Li2In3Ge3 (R-3m)
functional: r2SCAN meta-GGA
volume: 23 Å³ per atom

ZnMg4S5 (P3m1)
functional: HSE06 hybrid DFT
volume: 18 Å³ per atom

AuBiO2 (P21/m)
functional: r2SCAN meta-GGA
volume: 18 Å³ per atom

vanadyl phosphate (P4/nmm)
functional: r2SCAN meta-GGA
volume: 12 Å³ per atom
lab value: VO(PO4) (Pnma): volume 11.87 Å³/atom (diffraction)

YIn5O2 (P-3m1)
functional: r2SCAN meta-GGA
volume: 23 Å³ per atom

Ir2Ba (Fd-3m)
functional: r2SCAN meta-GGA
volume: 20 Å³ per atom

Ti2MnNi5O12 (P1)
functional: r2SCANh
volume: 10 Å³ per atom

Li4Zn3Al (P-4m2)
functional: r2SCAN meta-GGA
volume: 14 Å³ per atom

Rh2Ge (Fm-3m)
functional: DFT (PBEsol)
volume: 15 Å³ per atom
lab value: Rh2Ge (Pnma): volume 13.73 Å³/atom (diffraction)

BiCsSb (Fmmm)
functional: r2SCAN+rVV10
volume: 51 Å³ per atom

AuCdCuSiTe4 (I-4)
functional: HSE06+D3
volume: 28 Å³ per atom

Li6Cd5SnSb4 (I-4)
functional: r2SCAN meta-GGA
volume: 24 Å³ per atom

Be3MgTe4 (C2)
functional: r2SCAN+rVV10
volume: 25 Å³ per atom

Bi3Li4 (I4/mmm)
functional: vdW-DF3-opt2
volume: 24 Å³ per atom

WCu2O4 (R-3)
functional: r2SCAN meta-GGA
volume: 14 Å³ per atom
lab value: WCu2O4 (P1): volume 12.58 Å³/atom (diffraction)

Ba3GaO5 (I4/mcm)
functional: r2SCAN meta-GGA
volume: 17 Å³ per atom